Computed values

| compound | space group | case | functional | remark | result | measured |
|---|---|---|---|---|---|---|
| Si$_4$Ge$_3$C | P$\bar{4}$3m | - | GGA-PBEsol | - | density ρ 3.931 g/cm^3; mean NN distance 2.148 Å; cell length a 5.249 Å; average distance between Ge and its 4 nearest neighbours 2.372 Å; average distance between C and its 4 nearest neighbours 2.013 Å | - |
| Hf$_3$ZrO$_8$ | P1 | - | GGA-PBEsol | - | density ρ 9.433 g/cm^3; mean NN distance 2.060 Å; cell length a 5.025 Å; cell parameter along the b axis 5.049 Å; cell parameter along the c axis 5.236 Å; average distance between Zr and its 7 nearest neighbours 2.155 Å | - |
| ZrPtSi | F-43m | (110) surface, 6.4 Å film | GGA-PBE | doubtful: it includes the strain energy of another functional's geometry | E$_{surf}$ 1.97 J m⁻² | - |
| β-Nb$_3$Br$_8$ | - | nanosheet, 2-layer | HSE06@PBE | - | calculated bandgap 0.30 eV | bulk Nb3Br8 (layer-dimerized low-temperature phase, R-3m): optical gap 0.37 eV (single crystal, FTIR transmission spectroscopy) |
| HgSnSe$_3$ | P3m1 | nanosheet, 2-layer | PBE+D3(BJ) | doubtful | work function φ 5.90 eV | - |
| Ga3Al3N5P | P3m1 | neutral N interstitial, 36-atom cell | GGA-PBEsol | - | DOS within ~0.4 eV of E$_F$ 0.079 states/eV per atom | - |
| W3Mo | Immm | (010) surface, 4.5 Å film | SevenNet-l3i5 (machine-learned potential) | - | E$_{surf}$ 3.03 J m⁻² | - |
| 2H-SnS$_2$ | P$\bar{3}$m1 | nanosheet, 1 monolayer | PBEsol+D3 | - | conduction band minimum below the vacuum level 5.16 eV | SnS2 (P-3m1): electron affinity 4.16 eV (single crystal, 300 K, slight surface contamination, possible band bending, XPS and IPES) |
| chalcopyrite CdSiAs2 | I-42d | - | GGA-PBEsol | - | bulk modulus B 68 GPa | - |
| HfMo (010) surface | Cmmm | d$_{slab}$ = 14.7 Å | optB86b-vdW | doubtful: it includes the strain energy of another functional's geometry | E$_{surf}$ 1.91 J m⁻² | - |
| GaAlN2 | Pmn21 | - | HSE06@PBE | - | calculated largest E$_g$ near the Fermi energy 4.273 eV; calculated energy of the lowest unoccupied state relative to the highest occupied state 4.273 eV | - |
| MgZn$_3$O$_4$ | P3m1 | F on the O site (FO) (site 1 of 4), site fraction 1/16 | DFT-LDA | doubtful: it includes the strain energy of another functional's geometry | substitutional energy 0.33 eV | - |